Simulation summary

Formula; Space group; Case; Theory; Remark; Result; observed
AlB2-type scandium diboride; P6/mmm; (0001) biaxial strain, ε = +1.6%; hybrid DFT (HSE06); -; V/N 10 Å³/atom; unstrained ScB2 (P6/mmm): volume 10.08 Å³/atom (diffraction)
orthorhombic CoWVTi; Imm2; -; HSEsol; -; V/N 13 Å³/atom; -
cubic trimanganese silicide; Fm-3m; uniaxial [001] strain of -3.6%; MN15-L; -; magnetic moment per atom 2.1 Bohr magnetons per atom; -
monoclinic Sn₃Pb₇; C2/m; -; vdW-DF-cx; -; N(E) within ~0.2 eV of EF 0.496 states/eV per atom; -
triclinic ordered SrAl₁.₅Ga₂.₅S₇; P1; -; hybrid DFT (HSE06); -; "highest phonon frequency at q = 0 for the cell used in the calculation 510.6 cm⁻¹; alloy formation enthalpy from the C2/c parent compounds SrGa₄S₇ and SrAl₄S₇ 0.510 meV atom⁻¹"; -
orthorhombic In₂B₃N₂Sb₃; Imm2; -; hybrid DFT (HSE06); -; formation energy from the elements 0.5 eV per atom; -
monoclinic InAg₆; C2/m; -; hybrid DFT (HSE06); -; N(E) within ~0.4 eV of EF 0.241 states/eV per atom; -
monoclinic ordered CdSe₀.₅S₀.₅; C2/m; -; hybrid DFT (HSE06); -; calculated electronic band gap 0.6 eV; -
CaMnSi2O6; R-3; -2% uniaxial strain along [11-20]; rigid-ion Morse (force field); -; "elastic strain energy 1.995 meV atom⁻¹; longitudinal stress in uniaxial tension (+) or compression (−) -2.555 GPa"; -
Sn3S2Se4; P3m1; -; SevenNet-l3i5+D3(BJ) (machine-learned potential); -; "C44 8.91 GPa; Poisson's ratio (Hill) 0.276"; -
rhombohedral Rh₄Sb₃AsSe₄; R3; -; DFT-PBEsol; -; "hole effective mass (harmonic mean over directions) 0.329 m_e; isotropic shear modulus μ (Hill approximation) 75.90 GPa; E_Hill 191.9 GPa; highest phonon frequency at q = 0 for the cell used in the calculation 257.8 cm⁻¹; alloy formation enthalpy from the P213 parent compounds RhSbSe and RhAsSe 18.11 meV atom⁻¹; Poisson's ratio (Hill) 0.264"; -
1T-silicon ditelluride; P-3m1; uniaxial [11-20] strain of -2%; HISS+SOC; -; calculated electronic band gap 0.0 eV; -
In3TeS2; C2/m; -; rVV10; -; "isotropic shear modulus μ (Hill approximation) 10.20 GPa; E_Hill 27.07 GPa; highest phonon frequency at q = 0 for the cell used in the calculation 271.5 cm⁻¹; alloy formation enthalpy from the R-3m parent compounds InTe and InS 11.35 meV atom⁻¹; Poisson's ratio (Hill) 0.327"; -
hexagonal AuAgNa₂Te₂; P-6m2; -; DFT (LDA); -; N(E) within ~0.2 eV of EF 0.031 states/eV per atom; -
SnPb3S3Se; R3m; -; DFT (r2SCAN); -; hole effective mass (harmonic mean over directions) 0.120 m_e; -
wurtzite boron nitride; -; uniaxial [1-100] strain of +2.4%, laterally clamped; hybrid DFT (HSE06); -; calculated electronic band gap 6.6 eV; unstrained BN (phase not stated): band gap 6.4 eV (300 K, indirect)
rhombohedral ZnCd₂BeTe₄; R3m; (0001) biaxial strain, ε = +1%; hybrid DFT (HSE06); without LO-TO splitting; maximum zone-center phonon frequency (no LO-TO splitting) 470 cm⁻¹; -
orthorhombic ordered Sr₃Si₀.₅Ge₀.₅O; Imm2; under an applied pressure of 1.5 GPa; MVS; -; calculated electronic band gap 0.6 eV; -
Cs2SrI3Cl; Immm; on the lattice of Cs2CaI3Cl; hybrid DFT (HSE06); -; calculated electronic band gap 5.1 eV; -
YSc3In2N6; P2/m; -; WC; -; calculated electronic band gap 0.8 eV; -
rhombohedral ordered Rb₀.₅K₀.₅Ba₀.₅Sr₀.₅I₃; R3; -; DFT (LDA); doubtful: it relaxed to a cell whose proportions differ from the given one's by over 8%; V/N 44 Å³/atom; -
tetragonal TiYS; P4/nmm; -; rSCAN; -; "N(E) within ~0.2 eV of EF 0.437 states/eV per atom; spin polarization around the Fermi energy -19.58 %; maximum local spin moment 0.752 μB"; -
monoclinic K₄H₂SeSI₂; Pm; -; DFT (r2SCAN); -; ε(0) 6; -
rhombohedral Zn₂KBO₃Cl₂; R32; (0001) biaxial strain, ε = +1.5%; DFT (r2SCAN); -; calculated electronic band gap 4.4 eV; unstrained Zn2KBO3Cl2 (R32): optical gap 6.39 eV (UV absorption)